First-principles data

wurtzite indium mononitride was studied in PBE+D3, where its elastic constant C33 equals 212 GPa, its elastic constant C44 equals 46.5 GPa and its elastic constant C66 equals 52.7 GPa. Measurements on InN (P63mc) find a C33 of 265 GPa (film, grazing-incidence inelastic x-ray scattering), a C44 of 55 GPa (film, grazing-incidence inelastic x-ray scattering) and a C66 of 58 GPa (film, grazing-incidence inelastic x-ray scattering).

Within revPBE+D3, bismuth iron molybdate (#15) (remark: D3 may have made this false) is found to have a static permittivity of 26.9.

B1 lead monoselenide was studied in optB88-vdW, where its lattice constant a equals 6.202 Å. Experimentally, PbSe (Fm-3m) has a = 6.13 Å (powder X-ray diffraction).

Within revPBE, vulcanite cupric telluride (#59) (remark: it relaxed far from the starting structure) is found to have a volume of 35.0 Å³/atom. In experiments on it, the volume is 21.37 Å³/atom (diffraction).